Simulation summary

When CuMoO4-III is calculated with HSE12 (remark: not the ground state), the V/N is 11.3 Å³ per atom. As measured, it has a volume of 11.13 Å³/atom (diffraction).